{"formula": "Mg2ZrSiO6", "sg": "R3", "xc": "PBE", "effective mass of electrons [m_0]": 0.97}
{"formula": "GeSe", "sg": "P63mc", "xc": "PET-OMat-S (machine-learned potential)", "remark": "doubtful: it includes the strain energy of another functional's geometry", "E_f [eV/atom]": -0.12, "experiment": "GeSe (Pnma): formation enthalpy -50.3 kJ/mol, or -0.26066 eV/atom (298.15 K)"}
{"formula": "AsTe", "sg": "No. 225", "xc": "PET-OMat-S (machine-learned potential)", "volume per atom [Å³ per atom]": 26.0}
{"formula": "Na4FeO3", "sg": "No. 9", "xc": "r2SCAN", "shortest Fe–neighbor distance in the first coordination shell [Å]": 1.859, "distance from iron to the furthest atom in its first coordination sphere [Å]": 1.883}
{"formula": "TiAl2", "sg": "Cmmm", "case": "+2% uniaxial strain along [010], other dimensions held", "xc": "PBE", "mean nearest-neighbor separation [Å]": 2.753, "shortest Ti–neighbor distance in the first coordination shell [Å]": 2.755, "distance from titanium to the furthest atom in its first coordination sphere [Å]": 3.058}
{"formula": "NiSi (nickel monosilicide)", "sg": "No. 59", "case": "uniaxial strain ∥ [010]: -1.2%", "xc": "PBEsol", "N(E) within ~0.2 eV of EF [states/eV per atom]": 0.278, "average band velocity magnitude at EF [10⁵ m/s]": 5.852, "strain energy per atom [meV atom⁻¹]": 0.327, "stress along the uniaxial loading direction (positive for tension) [GPa]": -0.656}
{"formula": "Mo4N3", "sg": "No. 139", "xc": "r2SCAN", "calculated energy gap [eV]": 0.00}
{"formula": "GaB2N2As", "sg": "Cm", "case": "+2.4% biaxial strain in the (001) plane, other dimensions held", "xc": "LDA", "effective mass of electrons [m_0]": 0.36}
{"formula": "PbCl2", "case": "sheet", "xc": "HSE03", "electron affinity [eV]": 4.02}
{"formula": "AlAs (aluminum arsenide)", "sg": "No. 205", "xc": "PET-OMat-S (machine-learned potential)", "volume per atom [Å³ per atom]": 21.6, "experiment": "AlAs (F-43m): volume 22.67 Å³/atom (diffraction)"}
{"formula": "CaPbTi2O6", "sg": "No. 123", "case": "at a pressure of 8 GPa", "xc": "GW (G0W0@PBE)", "calculated Eg^dir [eV]": 3.205}
{"formula": "Ca11Zn4Fe2As12", "sg": "C2/m", "xc": "PBE", "total magnetic moment per atom [μ_B/atom]": 0.00}
{"formula": "Si3C2Ge", "sg": "No. 156", "xc": "LDA", "N(E) within ~0.4 eV of EF [states/eV per atom]": 0.213}
{"formula": "Sn5O6", "sg": "No. 14", "case": "uniaxial strain ∥ [001]: +3.6%", "xc": "GLLB-SC", "effective mass of electrons [m_0]": 0.65}
{"formula": "Ga4Te2SeS", "sg": "No. 156", "case": "P3m1 ordering, 12% unlike pairs", "xc": "PBE+D3(BJ)", "E_f [eV/atom]": -0.42}
{"formula": "Rb2PbO3", "sg": "Cmcm", "xc": "PBEsol", "volume per atom [Å³ per atom]": 20.2, "experiment": "Rb2PbO3 (Cmc21): volume 20.34 Å³/atom (diffraction)"}
{"formula": "Mn3Ru3Ge2", "sg": "No. 38", "xc": "PET-OMat-S (machine-learned potential)", "E_f [eV/atom]": -0.04}
{"formula": "MgZnO2", "sg": "No. 115", "case": "+1.2% equibiaxial strain in (001)", "xc": "PBE", "strain along the (001) plane normal [%]": -1.855}
{"formula": "Mg6CdZnSe8", "sg": "No. 65", "case": "+1% (100) biaxial strain, out-of-plane dimension fixed", "xc": "CHGNet 0.3.0 (machine-learned potential)", "strain energy per atom [meV atom⁻¹]": 1.481, "direction-averaged in-plane stress σip (positive for tension) [GPa]": 1.064}
{"formula": "Y3CoSi3", "sg": "No. 12", "xc": "PBE", "total magnetic moment per atom [μ_B/atom]": 0.00}
{"formula": "wurtzite indium antimonide", "sg": "No. 186", "case": "uniaxial strain ∥ [1-100]: +1.6%", "xc": "PET-OMat-S (machine-learned potential)", "minimum optical phonon frequency ω_min at the Γ point (imaginary modes negative) [1/cm]": 31.17}
{"formula": "Sn3S4Se2", "case": "nanosheet", "xc": "SevenNet-0 (machine-learned potential)", "E_f [eV/atom]": -0.38}
{"formula": "GeSn5N8", "sg": "No. 6", "xc": "PET-MAD-S 1.6 (machine-learned potential)", "remark": "without LO-TO splitting", "maximum zone-center phonon frequency (no LO-TO splitting) [1/cm]": 817}
{"formula": "In3PAsSb", "sg": "Cm", "xc": "PBEsol", "E_f [eV/atom]": -0.14}
{"formula": "Cs2SnGeBr6", "sg": "No. 83", "case": "+0.8% equibiaxial strain in (100)", "xc": "LDA", "calculated energy gap [eV]": 0.24, "experiment": "unstrained Cs2SnGeBr6 (alloy, Pm-3m): band gap 1.9 eV (diffuse reflectance)"}
{"formula": "HfTiSiGe", "sg": "Pm", "xc": "PBEsol", "N(E) within ~0.2 eV of EF [states/eV per atom]": 0.333}
{"formula": "AgCo", "sg": "No. 187", "xc": "MACE-MPA-0 (machine-learned potential)", "minimum optical phonon frequency ω_min at the Γ point (imaginary modes negative) [1/cm]": 82.49}
{"formula": "Nb5P6", "sg": "No. 193", "xc": "SevenNet-l3i5 (machine-learned potential)", "minimum optical phonon frequency ω_min at the Γ point (imaginary modes negative) [1/cm]": -44.23}
{"formula": "Ge5SiN8", "sg": "No. 216", "case": "-3% equibiaxial strain in (001)", "xc": "PBE+D2", "effective mass of electrons [m_0]": 0.37}
{"formula": "Ni2AuSn", "sg": "No. 221", "xc": "LDA", "remark": "doubtful: it includes the strain energy of another functional's geometry", "energy relative to the ordered Fm-3m structure [meV atom⁻¹]": 68.56}
{"formula": "LiHS (lithium hydrosulfide)", "sg": "No. 40", "xc": "PBEsol", "minimum optical phonon frequency ω_min at the Γ point (imaginary modes negative) [1/cm]": 125.9, "one-third of the trace of the high-frequency dielectric tensor": 3.278, "zero-frequency electronic refractive index (directional average)": 1.810}
{"formula": "NaO", "sg": "P42/mmc", "xc": "HSE06", "calculated energy gap [eV]": 0.00}